{"formula": "NaTl4ScO4", "sg": "I-4, No. 82", "xc": "r²SCAN", "ΔHf [eV/atom]": -1.46}
{"formula": "1T-NbTe2", "xc": "r²SCAN", "rms Fermi velocity [10⁵ m/s]": 4.68, "average in-plane plasma frequency (r2SCAN) [eV]": 4.24}
{"formula": "Ga2B3N3Te2", "sg": "P3, No. 143", "xc": "HSE06+D3", "net magnetization [Bohr magnetons per atom]": 0.00}
{"formula": "NaCaP", "sg": "F-43m, No. 216", "xc": "perturbation theory for the dielectric response (r2SCAN)", "clamped-ion dielectric constant ε∞ for polaron modeling": 5.36}
{"formula": "PdTl", "sg": "P6/mmm, No. 191", "xc": "r²SCAN", "r2SCAN square-wire resistivity ρ (w = 8 nm, T = 300 K) [μΩ cm]": 15.3}
{"formula": "full-Heusler Sr2AuBi", "xc": "r2SCAN+rVV10", "net magnetization [Bohr magnetons per atom]": 0.00}
{"formula": "K2P2O5", "sg": "P-1, No. 2", "xc": "r²SCAN", "theoretical density [g/cm3]": 2.39, "signed distance to the hull of all other phases (positive above) [meV atom⁻¹]": 58, "cohesive energy [eV/atom]": 4.81}
{"formula": "ZrO(C4O4)", "sg": "P1, No. 1", "xc": "r²SCAN", "ion-clamped dielectric constant": 3.82}
{"formula": "BaTeO3", "sg": "R3m, No. 160", "xc": "r²SCAN", "mean atomic volume [Å3/atom]": 17.4, "experiment": "BaTeO3 (P21/m): volume = 18.76 Å³/atom (diffraction)"}
{"formula": "Ni5O2(OH)6", "sg": "Im-3m", "xc": "r²SCAN", "mean atomic volume [Å3/atom]": 7.4}
{"formula": "Cs2Ag2ZrTe4", "sg": "P42/mcm, No. 132", "xc": "r²SCAN", "computed E_gap [eV]": 1.73}
{"formula": "CaIn2Sn", "sg": "P4/mmm, No. 123", "case": "wavelength: 532, thickness: 10", "xc": "GGA-PBEsol", "CIELAB chroma C*ab": 1, "fraction of incident solar radiation absorbed by a flat surface [%]": 19, "light transmittance τv of a layer of thickness 10 nm under daylight illumination [%]": 23, "width of the spectral range with hyperbolic behavior [eV]": 0.00, "polarization contrast in reflectance at 532 nm [points]": 3}
{"formula": "YF3", "sg": "R-3c, No. 167", "xc": "r2SCAN+rVV10", "ΔHf [eV/atom]": -4.35, "experiment": "YF3 (Pnma): formation enthalpy = -1718.8 kJ/mol, or -4.4535 eV/atom (298 K)"}
{"formula": "CdI2", "sg": "Pnma, No. 62", "xc": "r2SCAN+rVV10", "K0 [GPa]": 23, "experiment": "CdI2 (phase not stated): bulk modulus = 17.4 GPa"}
{"formula": "Ag2ZnSnS4", "sg": "I-4", "xc": "r²SCAN", "theoretical density [g/cm3]": 4.77, "signed distance to the hull of all other phases (positive above) [meV atom⁻¹]": -18, "experiment": "density = 4.822 g/cm³ (pirquitasite, X-ray density, natural mineral)"}
{"formula": "Sr3PbS4", "sg": "Pm-3m, No. 221", "xc": "r²SCAN", "computed E_gap [eV]": 1.75}
{"formula": "LiTaO3", "sg": "Pnna", "xc": "HSE", "computed minimum direct band gap [eV]": 4.72, "experiment": "LiTaO3 (R3c): smallest direct gap = 4.9 eV (298 K)"}
{"formula": "Li3RhB2C2", "sg": "R-3m, No. 166", "xc": "r²SCAN", "ΔHf [eV/atom]": -0.38}
{"formula": "GaAsO4", "sg": "P21/c", "xc": "r2SCAN+rVV10 with independent particles and HSE06's gap", "ε∞ (IPA)": 3.85, "Abbe value": 38.6, "polarization-dependent absorption edge shift [eV]": 0.80, "absorption coefficient at 589 nm [per μm]": 0.00}
{"formula": "MgCu2-type LaAl2", "xc": "linear response in PBEsol", "λep": 0.63}
{"formula": "LiBa2LaPb2", "sg": "P-4m2", "xc": "GGA-PBE", "net magnetization [Bohr magnetons per atom]": 0.00}
{"formula": "BaSn2O3", "sg": "R-3m, No. 166", "xc": "r²SCAN", "electron effective mass for density of states calculations [m₀]": 0.71, "m*e along the lightest axis [m₀]": 0.37, "electron effective mass in the heaviest direction [m₀]": 0.58, "energy separation to the next conduction band at the CBM [eV]": 0.00, "valence-band DOS effective mass [m₀]": 0.20, "mh* along the lightest direction [m₀]": 0.13}
{"formula": "K3Be2(N3)N2", "sg": "Aea2, No. 41", "xc": "r²SCAN", "ΔHf [eV/atom]": -0.39}
{"formula": "FeRhIr4", "sg": "Cmmm", "xc": "r2SCAN, from the Fermi surface", "⟨ωp⟩ [eV]": 4.36}